Simulation summary

When the (110) surface of ZnTe (F-43m) is measured, the surface energy is 0.56 J/m² ((110) face, fracture energy, fracture experiments). With PET-OMat-S+D3(BJ) (machine-learned potential), we obtain for cubic ZnTe (110) (F-43m) (10.9 Å film) a surface energy γ of 0.46 J m⁻².
With PBE, we obtain for 2H-ScCuO2 (11-20) (6.5 Å film) a VBM depth below vacuum of 4.49 eV.
In the lab, NiSi (Pnma) shows a formation enthalpy of -86.3 kJ/mol. With PBEsol, we obtain for MnP-type NiSi (Pnma) (remark: doubtful: it includes the strain energy of another functional's geometry) an E_form of -0.57 eV atom⁻¹.
Calculations on a Ta-for-Ti substitution in orthorhombic TiHf3C4 (Pmmm) (1 in 4) with PBE yield an electronic DOS in a window of about ±0.4 eV centered on the Fermi energy of 0.155 states/eV per atom.
Calculations on a neutral Te-on-Sb antisite (site 1 of 3) in BiSb3SeTe5 (Cm) (30-atom cell, from the pure elements) with PET-MAD-S 1.6+D3(BJ) (machine-learned potential) yield an E_f of 0.98 eV.
With PBEsol, we obtain for the (100) surface of Ni3Fe (Pmmn) (4.0 Å film) an electronic DOS in a window of about ±0.2 eV centered on the Fermi energy of 1.270 states/eV per atom, a near-EF spin polarization of -69.11 % and a maximum site-projected spin moment of 2.864 μB.
Calculations on a 2D sheet of tetragonal SnCuO2 (P4mm) (3 layers) with LDA (remark: doubtful) yield a work function φ of 5.57 eV.
With PBEsol, we obtain for a neutral C monovacancy (next to 6 Ta) in cubic Ta3ZrC4 (Pm-3m) (32-atom cell) an electronic DOS in a window of about ±0.4 eV centered on the Fermi energy of 0.295 states/eV per atom.
Calculations on a neutral Ge vacancy (next to 4 Hf, 2 Si and 2 Ti) in HfTiSi3Ge (Cm) (24-atom cell, from the pure elements) with r²SCAN yield an E_f of 0.79 eV.
Calculations on monoclinic ZrHfO4 (010) (P2_1/m) (7.2 Å film) with PBE yield a VBM depth below vacuum of 5.94 eV.
With PBE+D3(BJ), we obtain for a neutral S monovacancy in trigonal HfSSe (P3m1) (under +1.5% of biaxial strain in the (0001) plane, 27-atom cell, from the pure elements) an E_f of 4.11 eV.
In experiments on CsCl (Fm-3m), a = 6.94 Å (β, NaCl type) and the density is 3.23 g/cm³ (halite type, high-temperature phase). With PBEsol, we obtain for rock-salt CsCl (Fm-3m) a cell parameter a of 6.891 Å, a volumetric mass density of 3.417 g cm⁻³, a mean nearest-neighbour distance of 3.446 Å and a Cs–neighbour distance averaged over the 6 closest atoms of 3.446 Å.
With PBEsol, we obtain for tetragonal NbLuO4 (110) (I4_1/amd) (7.6 Å film) a mean nearest-neighbour distance of 1.906 Å, a film thickness (nucleus to nucleus) of 7.062 Å and a min. internuclear distance of 1.844 Å.
Experimentally, GaP (F-43m) has a shear modulus of 56 GPa (polycrystal, 298 K), a Young's modulus of 142.9 GPa (zincblende, isotropic polycrystal average), a C11 of 140 GPa, a C12 of 62.03 GPa, a C44 of 70.47 GPa (zincblende, single crystal, 300 K, n-type, 1-8e16 cm-3) and a Poisson's ratio of 0.305 (298 K). With PBE+D3, we obtain for zinc-blende GaP (F-43m) a Voigt–Reuss–Hill shear modulus of 50.18 GPa, a Young's modulus (Voigt–Reuss–Hill average) of 123.8 GPa, a C11 of 125.0 GPa, a C12 of 53.74 GPa, a C44 of 63.16 GPa and a νH of 0.234.
Calculations on the (010) surface of VRuO4 (P21/c) (7.1 Å film) with PBE yield an electronic DOS in a window of about ±0.2 eV centered on the Fermi energy of 0.684 states/eV per atom.
Calculations on B3 MgTe (110) (9.2 Å film) with HSE06@PBE yield a VBM depth below vacuum of 6.34 eV.
Calculations on rhombohedral TiWC2 (10-10) (R-3m) (3.5 Å film) with PBEsol yield an electronic DOS in a window of about ±0.2 eV centered on the Fermi energy of 0.545 states/eV per atom.
In the lab, BP (zinc blende, F-43m) shows a band gap of 2.0 eV. With HSE06@PBE, we obtain for wurtzite BP (P6_3mc) a calculated band gap of 1.76 eV.
With HSE06@PBE, we obtain for rhombohedral B2NP (11-20) (R3m) (8.7 Å film) a calculated Eg^dir of 1.894 eV.
In the lab, ZrC (Fm-3m) shows a mean surface energy of 0.9 J/m². Calculations on B1 ZrC (001) (11.7 Å film) with LDA (remark: doubtful: it includes the strain energy of another functional's geometry) yield a surface energy γ of 2.03 J m⁻².
Measurements on In2Li3 (R-3m) find a formation enthalpy of -130.5 kJ/mol (298 K, solution calorimetry in liquid tin). With r²SCAN, we obtain for rhombohedral In2Li3 (R-3m) an E_form of -0.37 eV atom⁻¹.
With PBE+D3, we obtain for a sheet of Ga2SeS (P63mc) (2 layers) (remark: doubtful) an electron affinity χ of 3.39 eV.
When SiO2 (phase not stated) is measured, the mean surface energy is 0.3 J/m². Calculations on the (001) surface of α-cristobalite SiO2 (P41212) (8.8 Å film) with LDA (remark: doubtful: it includes the strain energy of another functional's geometry) yield a surface energy γ of 2.23 J m⁻².
When InCuS2 (I-42d) is measured, the band gap is 1.5 eV (tetragonal, direct). With HSE06, we obtain for chalcopyrite InCuS2 (I-42d) a calculated band gap of 1.23 eV.
With PET-MAD-S 1.6 (machine-learned potential), we obtain for a neutral N monovacancy (site 2 of 3) in trigonal Ta2Mo2CN3 (P3m1) (32-atom cell, from the pure elements) an E_f of 2.53 eV.
With PBEsol, we obtain for Au substituting for Co (site 4 of 4) in TiTaCo8Cu2 (R3m) (4.17% Au) an electronic DOS in a window of about ±0.4 eV centered on the Fermi energy of 1.207 states/eV per atom, a near-EF spin polarization of -46.05 %, a total spin magnetic moment of the cell of 17.8 μB and a maximum site-projected spin moment of 1.027 μB.
Calculations on a (110) film of CeHfN2 (about 7 Å thick ({100} on the underlying cubic axes)) with PBEsol yield a work function φ of 1.87 eV.
With PBEsol, we obtain for a neutral Ge antisite on the Si site (site 3 of 4) in monoclinic SnGeSi4N8 (Pm) (28-atom cell) an average displacement of first-nearest-neighbor atoms away from the defect site of 0.081 Å and a largest atomic shift in the host crystal of 0.106 Å.
With HSE06@PBE, we obtain for a sheet of BiAsSe2Te (R3m) (3 layers) (remark: doubtful) a VBM depth below vacuum of 5.62 eV.
Calculations on a 2D sheet of orthorhombic SnTiSe4 (Pmn2_1) (4 layers) with optB88-vdW yield a work function φ of 5.94 eV.
With RPBE, we obtain for a (10-10) surface slab of CuSn (about 7 Å thick) an electronic DOS in a window of about ±0.2 eV centered on the Fermi energy of 0.521 states/eV per atom.
Calculations on the (100) surface of orthorhombic MgSiN2 (Pna21) (5.3 Å film) with CHGNet 0.3.0+D3(BJ) (machine-learned potential) yield a surface energy γ of 1.91 J m⁻².